Simulation summary

## Rh2Cd3 (P-3m1)
vdW-DF-cx results
density of states N(E) averaged over approximately EF ± 0.2 eV: 0.400 states/eV per atom

## CsInHgSe2 (Cmme)
GGA-PBEsol results
atomic volume: 34.5 Å³ per atom

## MgO (Pm-3m)
rigid-ion Morse (force field) results
atomic volume: 9.0 Å³ per atom
expt.: MgO (Fm-3m): volume = 9.34 Å³/atom (296 K, diffraction)

## Ruddlesden-Popper Ba2ZrO4 (I4/mmm), +3% uniaxial strain along [001], other dimensions held
HSE results
calculated direct band gap: 4.892 eV
median energy of optical transitions: 10.13 eV
strain energy: 7.593 meV/atom
uniaxial stress (tension positive): 4.888 GPa

## HfZr3S3Se5 (Cm)
r2SCAN+D3(BJ) results
unit-cell parameter a: 25.18 Å
lattice constant b: 3.735 Å
unit-cell edge length c: 6.452 Å
theoretical density: 5.334 g/cm³
average nearest-neighbor distance: 2.602 Å
lattice parameter β (conventional cell): 104.6 deg

## 1T-ZrS2
LDA+SOC results
calculated direct band gap: 1.368 eV

## WO3 (R-3c)
GGA-PBEsol results
E_form: -2.16 eV per atom
expt.: WO3 (P21/c): formation enthalpy = -201.45 kcal/mol (298 K, yellow form)

## quartz-type GeO2, -3% uniaxial strain along [0001]
rigid-ion Morse (force field) results
strain energy: 1.850 meV/atom
uniaxial stress (tension positive): -1.259 GPa

## VCrIr6 (P4/mmm)
revTPSS results
remark: doubtful: it includes the strain energy of another functional's geometry
E_form: -0.34 eV per atom

## Ti4TaAl5 (P4/mmm)
GGA-PBEsol results
E_form: -0.38 eV per atom

## Cd2Zn4S5Te (P3), -1.5% biaxial strain in the (0001) plane
GGA-PBEsol results
calculated bandgap energy: 1.50 eV

## BaFeSO6 (P312)
GGA-PBEsol results
G_Hill: 54.69 GPa
Hill Young's modulus EH: 143.2 GPa
C11: 254.2 GPa
C12: 110.2 GPa
C13: 63.04 GPa
C33: 175.5 GPa

## PbGe3S4 (Pmmm)
r²SCAN results
density of states N(E) averaged over approximately EF ± 0.2 eV: 0.011 states/eV per atom

## FeCo2Pt5 (Cm)
EAM (force field) results
G_Hill: 71.29 GPa
Hill Young's modulus EH: 195.6 GPa
maximum zone-centre phonon frequency ω_max of the modelled cell: 228.5 cm-1
energy difference ΔE with respect to the Cmmm ordered configuration: -3.606 meV/atom
ν_VRH: 0.372
longitudinal wave speed cL in a polycrystal: 4.425 km s⁻¹

## NiZrO3 (R-3)
r²SCAN results
E_form: -2.63 eV per atom

## PbSnO3 (R-3)
r2SCAN+rVV10 results
median energy of optical transitions: 6.644 eV
total-energy difference E − E_Fd-3m: -134.0 meV/atom

## Nb2WReTe8 (Pmm2)
rVV10 results
E_form: -0.12 eV per atom

## Cu2PbTe3 (Imm2), at 2 GPa
PET-OMat-S (machine-learned potential) results
bulk modulus K: 53 GPa

## Rh2MnSe6 (C2/m)
PET-OMat-S (machine-learned potential) results
lowest ω_opt(Γ) (< 0 if imaginary): 81.10 cm-1

## cubic PbZrO3 (Pm-3m)
HSE results
calculated bandgap energy: 3.50 eV

## TiMnO4 (P21/c), -1% biaxial strain in the (001) plane
r²SCAN results
distance from Mn to its farthest first-shell neighbor: 1.905 Å
ε⊥ (normal to the (001) plane): 0.739 %

## Na2SrSiSe4 (I-42m)
WC results
E_form: -1.21 eV per atom

## MnNi3Te2Se2 (Cmm2)
GGA-PBEsol results
bulk modulus K: 57 GPa

## β-quartz SiO2, +1.2% uniaxial strain along [0001]
non-SCC DFTB (tight binding) results
atomic volume: 13.0 Å³ per atom
expt.: unstrained SiO2 (P6222): volume = 13.23 Å³/atom (diffraction)

## Zr3NbMn4 (Pmmm)
r²SCAN results
remark: doubtful: it includes the strain energy of another functional's geometry
E_form: 0.11 eV per atom

## MnPd (P4/mmm)
GGA-PBEsol results
density of states N(E) averaged over approximately EF ± 0.4 eV: 0.544 states/eV per atom
maximum site-projected spin moment: 3.637 μB
spin-orbit-induced magnetic anisotropy energy (positive for an easy axis): -0.156 meV/atom
uniaxial magnetocrystalline anisotropy constant Ku (positive for easy axis): -1.795 MJ/m³
orbital contribution to the magnetic moment of the most magnetic element: 0.011 μB
expt.: MnPd (CuAuI type, P4/mmm): ordered moment = 4.4 μB (for Mn, 298 K, neutron diffraction)

## C10H14FeN4O12 (P-1), at 2 GPa
mBJ results
maximum site-projected spin moment: 3.741 μB

## WRhPtPd (P4mm)
GGA-PBEsol results
atomic volume: 14.7 Å³ per atom

## TiNi2Ga (P4/mmm), on the lattice of TiNi2Al
r²SCAN results
lowest ω_opt(Γ) (< 0 if imaginary): 137.2 cm-1

## BaN6 (P21/m)
GGA-PBEsol results
bulk modulus K: 39 GPa
expt.: bulk modulus = 42 GPa

## C5H5BO4 (P21/c), -1.2% biaxial strain in the (001) plane
HSE06+D3(BJ) results
remark: doubtful
effective mass of electrons: 5.02 m_0

## Ti6IrCo (I4/mmm)
BEEF-vdW results
remark: doubtful: it includes the strain energy of another functional's geometry
E_form: -0.34 eV per atom